Calculations on triclinic Hg5AgO6 (No. 2) with HSE06 yield a calculated band gap of 1.38 eV. With HSE06, we obtain for cubic Y4C3 (No. 220) a calculated band gap of 1.14 eV. Calculations on NaLi2CuH4 (I-42m) with r2SCAN yield a calculated band gap of 2.53 eV. With HSE06, we obtain for rhombohedral GdK3Cl6 (No. 148) a calculated band gap of 6.60 eV. With HSE06, we obtain for monoclinic Sr2NiSe2O6Cl2 (No. 14) a calculated band gap of 5.00 eV. In the lab, RhI3 (C2/m) shows an optical gap of 1.2 eV (powder). Calculations on rhombohedral rhodium(III) iodide (No. 148) with HSE06 yield a calculated band gap of 2.01 eV. With r2SCAN, we obtain for CaCuIn4 (Cmcm) a calculated band gap of 0.00 eV. Calculations on trigonal Mn2Li14S9 (No. 147) with HSE06 yield a calculated band gap of 3.83 eV.